DFT results

CrSi2 (I4/mmm) by DFT (r2SCAN) (remark: without LO-TO splitting) -> highest zone-center phonon 505 cm⁻¹; vs experiment: CrSi2 (P6422): highest zone-centre phonon 456 cm⁻¹ (single crystal, 295 K, circularly polarised Raman)
Y2Co3RuP4 (C222, orthorhombic) by PET-OMat-S (machine-learned potential) -> formation energy -1.02 eV per atom
Mn3Ga (Fm-3m, cubic) by DFT (LDA) -> volume 11.0 Å³ per atom
ordered Ga0.2Al0.8N (R3m, rhombohedral), under 2 GPa pressure by DFT (r2SCAN) (remark: without LO-TO splitting) -> highest zone-center phonon 876 cm⁻¹